{"formula": "Ba2YNbO6", "sg": "C2/m", "experiment": "Ba2YNbO6 (Fm-3m): volume 14.99 Å³/atom (diffraction)", "xc": "DFT (r2SCAN)", "mean atomic volume [Å³/atom]": 15.1}
{"formula": "monoclinic Ca₃AgBi₃", "sg": "C2/m", "xc": "r2SCAN+rVV10", "ΔHf [eV per atom]": -0.74}
{"formula": "Na7O2(PO4)", "sg": "Ibam", "xc": "DFT (r2SCAN)", "calculated minimum direct band gap [eV]": 2.15}
{"formula": "monoclinic La₈Co₄In", "sg": "C2/m", "xc": "DFT (r2SCAN)", "site-projected magnetic moment of In [μ_B]": 0.05}
{"formula": "triclinic C₂₄H₄₂Br₂N₂S₂Si₂", "sg": "P-1", "xc": "r2SCAN+rVV10", "n-type DOS effective mass [m_0]": 6.5, "conduction-band effective DOS at 300 K [cm^-3]": 4.2e+20, "energy distance from the lowest conduction band to the next [eV]": 0.89, "valence-band hole effective mass [m_0]": 34, "effective hole mass for density of states calculations [m_0]": 12, "valence-band effective DOS at 300 K [cm^-3]": 1e+21}
{"formula": "hexagonal HfRh₃Ge₂", "sg": "P6₃/mmc", "xc": "DFT (r2SCAN)", "average Hf Bader charge [e]": 1.85, "average Rh Bader charge [e]": -0.76, "average Ge Bader charge [e]": 0.22}
{"formula": "monoclinic SrFeF₅", "sg": "Cm", "xc": "r2SCAN+SOC", "magnetocrystalline anisotropy constant [MJ/m³]": 0.035, "magnetocrystalline energy [meV per magnetic atom]": 0.023}
{"formula": "C17H20O2", "sg": "P-1", "xc": "r2SCAN+rVV10", "me* [m_0]": 20.00}
{"formula": "monoclinic SnIr₂S₅", "sg": "P2/m", "xc": "r2SCAN+rVV10", "hole effective mass at 14° from [10−1] [m_0]": 0.84, "hole effective mass at 15° from [101] [m_0]": 1.8, "hole effective mass along [010] [m_0]": 2.9}
{"formula": "tetragonal LaCuNb₂O₇Br", "sg": "P4/mmm", "xc": "r2SCAN+U", "ΔHf [eV per atom]": -2.72}
{"formula": "monoclinic Pd₆PtAu", "sg": "C2/m", "xc": "DFT (r2SCAN)", "magnetic moment [μ_B/atom]": 0.32}
{"formula": "rhombohedral Sc₄Ir₂CuZn", "sg": "R-3m", "xc": "DFT (r2SCAN)", "maximum ρλ over the transport axes [×10⁻¹⁶ Ω m²]": 11.0}